Within r2SCAN, MgCuZn (space group I4mm, No. 107) is found to have an atomic volume of 15 Å^3/atom.
Within BEEF-vdW, V4WOs (space group Cmmm, No. 65) is found to have an atomic volume of 14 Å^3/atom.
IrRu (space group C2/m, No. 12) was studied in HSE06, where its atomic volume equals 14 Å^3/atom.
Within Vashishta (force field), 8H-silicon carbide (ε_[0001] = +1.5%, uniaxial) is found to have an atomic volume of 10 Å^3/atom. As measured, unstrained SiC (8-layer polytype, P63mc) has a volume of 10.34 Å³/atom (diffraction).
Within r2SCAN, MgCaO2 (space group R-3m) is found to have an atomic volume of 11 Å^3/atom.
Fe4Ni5 (space group I4/mmm, No. 139) was studied in MACE-MPA-0 (machine-learned potential), where its atomic volume equals 11 Å^3/atom.
Within PBEsol, BaAg2P4 (space group Fddd) is found to have an atomic volume of 22 Å^3/atom.
Within CHGNet 0.3.0 (machine-learned potential), GaAl3N4 (space group P3m1, No. 156) is found to have an atomic volume of 11 Å^3/atom.
Within rVV10, Ti2SSeTe2 (space group P3m1) is found to have an atomic volume of 25 Å^3/atom.
Within optB86b-vdW, FeSe (space group P63/mmc) (remark: doubtful) is found to have an atomic volume of 15 Å^3/atom. Experiment gives it a volume of 17.02 Å³/atom (diffraction).
Within OFR2, L10 iron platinum (at 12 GPa) is found to have an atomic volume of 13 Å^3/atom. Experiment gives FePt (P4/mmm) at ambient pressure a volume of 13.80 Å³/atom (diffraction).
Ti2Ru3Al (space group P4/mmm) (+1.2% biaxial strain in the (001) plane) was studied in HSE06, where its atomic volume equals 14 Å^3/atom.
MoSi2-type HfPd2 was studied in r²SCAN+rVV10+SOC, where its atomic volume equals 17 Å^3/atom.
Al3InP3Sb (space group Pmm2, No. 25) was studied in PET-OMat-S (machine-learned potential), where its atomic volume equals 24 Å^3/atom.
Within MS0, Ba2Mn2FeCoP4 (space group C222) (remark: doubtful: a missing or small moment may come from starting with too little spin, or none) is found to have an atomic volume of 18 Å^3/atom.
BaCa3O4 (space group Pm-3m, No. 221) was studied in PBEsol, where its atomic volume equals 16 Å^3/atom.
ZnSbAs2 (space group Cm, No. 8) was studied in SG4, where its atomic volume equals 21 Å^3/atom.
Within LDA, YGaGe2 (space group P4/mmm) is found to have an atomic volume of 18 Å^3/atom.
Within GFN1-xTB (tight binding), Ga3AlPAs3 (space group Pmm2, No. 25) is found to have an atomic volume of 23 Å^3/atom.
In4C3 (space group R-3m, No. 166) was studied in r²SCAN+D3(BJ)-ATM, where its atomic volume equals 17 Å^3/atom.
Within r2SCAN, LaIrGe2Si (space group I4mm) is found to have an atomic volume of 19 Å^3/atom.
CO2 (carbon dioxide) (space group R-3m, No. 166) (at 1.5 GPa) was studied in HSE06+D3, where its atomic volume equals 13 Å^3/atom. As measured, CO2 (Pa-3) at ambient pressure has a volume of 14.82 Å³/atom (150 K, diffraction).
Within r2SCAN, IrN2 (space group P21/c) (-1.2% uniaxial strain along [010]) is found to have an atomic volume of 9 Å^3/atom.
Ga5AlSb4As2 (space group P3m1, No. 156) was studied in HSE06, where its atomic volume equals 27 Å^3/atom.
Co2TaAl3 (space group Cmmm, No. 65) was studied in HISS, where its atomic volume equals 13 Å^3/atom.
BaSrF2 (space group R-3m, No. 166) ((0001)-plane biaxial strain: +3%) was studied in optB86b-vdW, where its atomic volume equals 29 Å^3/atom.
V7Mo (space group I4/mmm, No. 139) was studied in OFR2, where its atomic volume equals 13 Å^3/atom.
WMoSi2C4 (space group P3m1, No. 156) (ε_[0001] = +1%, uniaxial) was studied in HSE06, where its atomic volume equals 11 Å^3/atom.
Within r²SCAN+rVV10, GeBi4Te7 (space group P-3m1, No. 164) (ε_[11-20] = -0.8%, uniaxial) is found to have an atomic volume of 33 Å^3/atom.
Within BEEF-vdW, HgGeS (space group P3m1, No. 156) is found to have an atomic volume of 30 Å^3/atom.
Cu2CdSnTe4 (space group I-42m) (+0.75% uniaxial strain along [100]) was studied in PBEsol, where its atomic volume equals 29 Å^3/atom.
Within HSE06, Hf2TaN3 (space group Immm, No. 71) is found to have an atomic volume of 11 Å^3/atom.